First-principles data

cubic PRu₂ (space group Fm3̄m) by PBEsol → atomic volume 13.8 Å3/atom; vs measured: PRu2 (Pnma): volume 13.09 Å³/atom (diffraction)
Sn2S3Se (space group Cm) by r2SCAN+D3(BJ) → average interlayer spacing 6.033 Å
cubic Na₂S(111) surface, d_slab = 3.8 Å by MACE-MPA-0 (machine-learned potential) → surface energy γ 0.32 J/m²
Mo3CrN4 (space group P-6m2), (11-20) surface, 7.0 Å film by LDA (remark: doubtful) → calculated bandgap 0.00 eV
fluorite-type NiSi₂(111) surface, d_slab = 15.5 Å by PW91 (remark: doubtful: it includes the strain energy of another functional's geometry) → surface energy γ 0.94 J/m²
paraelectric CsH₂O₄P by PBEsol → calculated bandgap 5.00 eV
defect stannite In₂Se₄Zn(101) surface, d_slab = 5.2 Å by PBE → average nearest-neighbor distance 2.550 Å, film thickness (nucleus to nucleus) 3.718 Å, min. internuclear distance 2.539 Å
tetragonal MgMnN₂(110) surface (space group I4̄2d), d_slab = 4.8 Å by PBEsol (remark: doubtful) → average nearest-neighbor distance 1.783 Å, film thickness (nucleus to nucleus) 3.566 Å, min. internuclear distance 1.634 Å